DFT results

crystal  space group  theory  dω/dP of the highest-frequency Γ-point mode [cm⁻¹ per GPa]  mode Grüneisen parameter of the highest-frequency zone-center phonon  pressure derivative of the highest Raman-active phonon frequency [cm⁻¹ per GPa]  γ_min for Γ-point modes with ω > 50 cm⁻¹  hydrostatic bulk modulus [GPa]  highest Γ-point phonon frequency without LO–TO splitting [cm^-1]  experiment
LiZnP  P4/nmm  r²SCAN  12.56  1.84  12.56  0.81  54  371  LiZnP (F-43m): highest zone-centre phonon 363 cm⁻¹ (Raman scattering)
half-Heusler LiZnSb  -  r²SCAN  9.09  1.93  9.09  1.68  51  242  -